Calculated properties

## CeZrIn6 (space group P4/mmm)
DFT (PBEsol) results
remark: the magnetic order is undecided
maximum local magnetic moment: 0.42 Bohr magnetons
magnetic polarization J: 0.03 T
magnitude of the spin polarization at the Fermi level: 23 %
energy by which FM order is favored over the best competing order: 2 meV per magnetic atom

## Li16Mn7O48Te8W (space group P1)
r2SCAN+U results
maximum local magnetic moment: 3.30 Bohr magnetons
magnetic polarization J: 0.35 T
energy by which FM order is favored over the best competing order: 2 meV per magnetic atom

## CrSb2 (space group C2/c)
DFT (r2SCAN) results
maximum local magnetic moment: 3.40 Bohr magnetons
magnetic polarization J: 0.50 T
magnitude of the spin polarization at the Fermi level: 4 %
expt.: CrSb2 (I4/mcm): saturation moment per atom = 0.4 μB (saturation moment); CrSb2 (marcasite/loellingite type, Pnnm): ordered moment = 1.94 μB (for Cr, 4 K, neutron diffraction)

## BiMg15O32Si8 (space group R-3m)
r2SCAN0 results
remark: the magnetic order is undecided
maximum local magnetic moment: 0.11 Bohr magnetons
magnetic polarization J: 0.02 T